{"formula": "Ta2NbN3", "sg": "P-6", "case": "+1% biaxial strain in the (10-10) plane, other dimensions held", "xc": "PET-OMAD-S (machine-learned potential)", "energy relative to the unstrained structure [meV/atom]": 4.602, "mean in-plane stress σ_∥ (positive = tensile) [GPa]": 6.491}
{"formula": "VHf2N3", "sg": "P-3m1, trigonal", "case": "under biaxial strain of +2.4% in the (11-20) plane", "xc": "r²SCAN", "volume per atom [Å^3/atom]": 10.9}
{"formula": "A15 AuTi3", "observed": "volume 16.54 Å³/atom (diffraction)", "xc": "rVV10", "volume per atom [Å^3/atom]": 16.9}
{"formula": "WSSe", "sg": "P3m1, trigonal", "case": "[11-20] axis strained uniaxially by -0.75%", "xc": "GFN1-xTB (tight binding)", "energy relative to the unstrained structure [meV/atom]": 0.619, "σ_uniaxial (tensile > 0) [GPa]": -1.478}
{"formula": "rock-salt ZrO", "sg": "Fm-3m", "observed": "a = 4.62 Å (diffraction)", "xc": "PBEsol", "crystallographic density D_x [g/cm³]": 7.604, "average nearest-neighbor distance ⟨d_NN⟩ [Å]": 2.271, "lattice parameter a [Å]": 4.541, "⟨d_NN⟩ (Zr site, 6-fold coordination) [Å]": 2.271}
{"formula": "WTaSe4", "sg": "P-3m1, trigonal", "case": "under biaxial strain of +1% in the (0001) plane", "xc": "rev-vdW-DF2", "average DOS within approximately ±0.4 eV of the Fermi level [states/eV per atom]": 0.370}
{"formula": "TiNiGe2", "sg": "Pmn21", "case": "-0.75% uniaxial strain along [100]", "xc": "PBE", "average DOS within approximately ±0.2 eV of the Fermi level [states/eV per atom]": 0.483, "energy relative to the unstrained structure [meV/atom]": 0.346, "σ_uniaxial (tensile > 0) [GPa]": -1.042}
{"formula": "WZ indium monophosphide", "observed": "InP (F-43m): Debye temperature 425 K", "xc": "PBE+D3(BJ)", "θ_D from elastic constants [K]": 288.7}
{"formula": "K3PBr6", "sg": "Fm-3m, cubic", "case": "external pressure of 1 GPa", "xc": "PBE", "lattice parameter a [Å]": 11.15, "crystallographic density D_x [g/cm³]": 3.004, "average nearest-neighbor distance ⟨d_NN⟩ [Å]": 2.881, "average distance from the K site to its first coordination shell [Å]": 3.765}
{"formula": "MoSn2Ti2Se10", "case": "2D form", "xc": "HSE06", "calculated energy gap [eV]": 0.00}
{"formula": "cubic BaTiO3", "sg": "Pm-3m", "case": "+0.5% uniaxial strain along [110]", "observed": "unstrained BaTiO3 (cubic, Pm-3m): density 6.017 g/cm³ (above 393 K)", "xc": "PBEsol", "crystallographic density D_x [g/cm³]": 6.133, "average nearest-neighbor distance ⟨d_NN⟩ [Å]": 2.154, "shortest center-to-vertex distance in the O coordination polyhedron [Å]": 1.986, "longest O–X distance (X = first-shell neighbor) [Å]": 1.993, "mean strain normal to the load axis [%]": -0.116}
{"formula": "TaNb2ZrN4", "sg": "R3m", "xc": "PBEsol", "calculated energy gap [eV]": 0.00}
{"formula": "MgLi2SiGe2", "sg": "R3m, rhombohedral", "xc": "PET-OMat-S (machine-learned potential)", "incompressibility [GPa]": 45}
{"formula": "ordered In0.5Sc0.5N", "sg": "Cm, monoclinic", "xc": "PBEsol", "static dielectric constant": 12.9}
{"formula": "WMoGeSi3", "sg": "Pm", "case": "+2% biaxial strain in the (001) plane", "xc": "PET-MAD-S 1.6 (machine-learned potential)", "energy relative to the unstrained structure [meV/atom]": 14.63, "mean in-plane stress σ_∥ (positive = tensile) [GPa]": 8.312}
{"formula": "ordered Mg0.5Zn0.5Se", "sg": "P3m1, trigonal", "xc": "PBE", "crystallographic density D_x [g/cm³]": 4.068, "average nearest-neighbor distance ⟨d_NN⟩ [Å]": 2.513, "lattice parameter a [Å]": 4.146, "lattice parameter c [Å]": 6.788, "min. NN distance for Zn [Å]": 2.486}